Task: estimate the DFT-PBEsol result for ScIn2AuO6 (space group P-1, triclinic).
Answer: static relative permittivity 19.8

Q: What does GW (G0W0 from r2SCAN) give for KRhSe2 (space group R3m)?
A: The calculated E_g (direct) is 1.678 eV.

Q: What does DFT-r2SCAN give for tetragonal SiS2?
A: The lowest zone-center optical phonon frequency (negative if imaginary) is 125.1 cm-1.

Task: estimate the PET-OMat-S (machine-learned potential) result for TiNbSiC (space group P-3m1, trigonal).
Answer: atomic volume 13.6 A^3/atom

Q: What does DFT-r2SCAN give for In4GaP4Sb (space group R3m, rhombohedral)?
A: The atomic volume is 26.4 A^3/atom.

Q: What does DFT-PBEsol give for MgHf2Au3 (space group P4/mmm, tetragonal) (at 10 GPa)?
A: The atomic volume is 17.0 A^3/atom.

Q: What does DFT-PBEsol give for MgMoRh2 (space group P4/mmm, tetragonal)?
A: The lowest zone-center optical phonon frequency (negative if imaginary) is 136.2 cm-1.

Task: estimate the DFT-PBEsol result for La2Cu (space group I4/mcm, tetragonal).
Answer: formation enthalpy -0.04 eV/atom

Q: What does PET-OMAD-S (machine-learned potential) give for NbW2C2 (space group R-3m, rhombohedral) (remark: without LO-TO splitting)?
A: The highest-frequency Γ mode without LO–TO splitting is 651 cm-1.

Q: What does TPSS give for Co2Pt2IrAl (space group P4mm, tetragonal) (remark: doubtful: it includes the strain energy of another functional's geometry)?
A: The formation enthalpy is -0.20 eV/atom.

Q: What does DFT-r2SCAN give for ZrIrCoAl (space group F-43m) (+2.4% biaxial strain in the (001) plane, other dimensions held) (remark: without LO-TO splitting)?
A: The highest-frequency Γ mode without LO–TO splitting is 273 cm-1.

Task: estimate the DFT-PBEsol result for TiMo3N4 (space group P-6m2, hexagonal).
Answer: formation enthalpy -0.88 eV/atom

Q: What does MS-B86bl give for Mg3AlB8 (space group P6/mmm, hexagonal)?
A: The DOS near E_F (about ±0.4 eV) is 0.184 states/eV per atom.

Q: What does DFT-HSE06 give for TiAuAl (space group I4mm)?
A: The DOS near E_F (about ±0.2 eV) is 0.411 states/eV per atom and the average Fermi velocity is 5.431 10⁵ m/s.

Q: What does r2SCAN+D3(BJ) give for Al3GaGeSb2Te (space group Cm, monoclinic)?
A: The electron effective mass is 0.16 m_0.

Q: What does DFT-HSE06 give for Cd2Zn3S2Te3 (space group R3m)?
A: The formation enthalpy is -0.65 eV/atom.

Q: What does DFT-PBEsol give for NaSbSe2 (space group R3m, rhombohedral)?
A: The formation enthalpy is -0.61 eV/atom.

Task: estimate the DFT (LDA) result for Cr4SeS7 (space group Cm, monoclinic) (remark: doubtful: it includes the strain energy of another functional's geometry).
Answer: formation enthalpy -0.83 eV/atom

Task: estimate the PET-OMAD-S (machine-learned potential) result for Ca2Pt3Zn (space group R-3m, rhombohedral).
Answer: bulk modulus B_0 120 GPa

Task: estimate the MACE-MPA-0 (machine-learned potential) result for BaAg2NbS4 (space group I222, orthorhombic) (remark: doubtful: it relaxed to a cell whose proportions differ from the given one's by over 8%).
Answer: formation enthalpy -0.88 eV/atom

Q: What does SevenNet-l3i5 (machine-learned potential) give for Ni10SiGe (space group P-1, triclinic)?
A: The bulk modulus B_0 is 206 GPa.

Q: What does AK13 give for Na2LiAgBe4Sb4 (space group C2/m, monoclinic)?
A: The hole effective mass (harmonic mean over directions) is 0.459 m_0.

Task: estimate the r2SCAN+rVV10 result for Au3Co2NiO6 (space group C2/m, monoclinic) (remark: not the ground state).
Answer: atomic volume 11.0 A^3/atom

Q: What does DFT-PBEsol give for TiPdIrAu (space group I-4m2, tetragonal) (constrained to the TiPdNiAu lattice) (remark: without LO-TO splitting)?
A: The highest-frequency Γ mode without LO–TO splitting is 258 cm-1.

Q: What does DFT (LDA) give for SrZn2AlGe (space group I4mm, tetragonal)?
A: The atomic volume is 19.0 A^3/atom.

Task: estimate the DFT-HSE06 result for NaCuSe (space group P-6m2).
Answer: atomic volume 20.8 A^3/atom
Experimentally, NaCuSe (P4/nmm) has a volume of 19.11 Å³/atom (diffraction).

Q: What does OFR2 give for Rb2PdF3Br (space group Amm2, orthorhombic) (constrained to the K2PdF3Br lattice)?
A: The calculated energy band gap is 1.21 eV.

Q: What does DFT (LDA) give for SrLaNi4 (space group F-43m, cubic)?
A: The DOS near E_F (about ±0.2 eV) is 0.696 states/eV per atom.

Task: estimate the rev-vdW-DF2 result for SrAs3 (space group C2/m, monoclinic) (remark: doubtful: it includes the strain energy of another functional's geometry).
Answer: formation enthalpy -0.57 eV/atom

Task: estimate the DFT-r2SCAN result for Ba3Al2WO9 (space group P-3m1, trigonal) (remark: doubtful).
Answer: hole effective mass (harmonic mean over directions) 1.336 m_0

Task: estimate the vdW-DF-cx result for Ba2SrSb2 (space group P-3m1).
Answer: hole effective mass (harmonic mean over directions) 0.239 m_0, G_VRH 11.03 GPa, Hill-averaged Young's modulus 29.51 GPa, C11 46.63 GPa and C12 28.28 GPa

Task: estimate the DFT-r2SCAN result for Cd3Al2Te6 (space group R3, rhombohedral) (constrained to the Zn3Al2Te6 lattice).
Answer: mean NN distance 2.626 angstrom and avg. NN distance at the Cd site (4 neighbors) 2.747 angstrom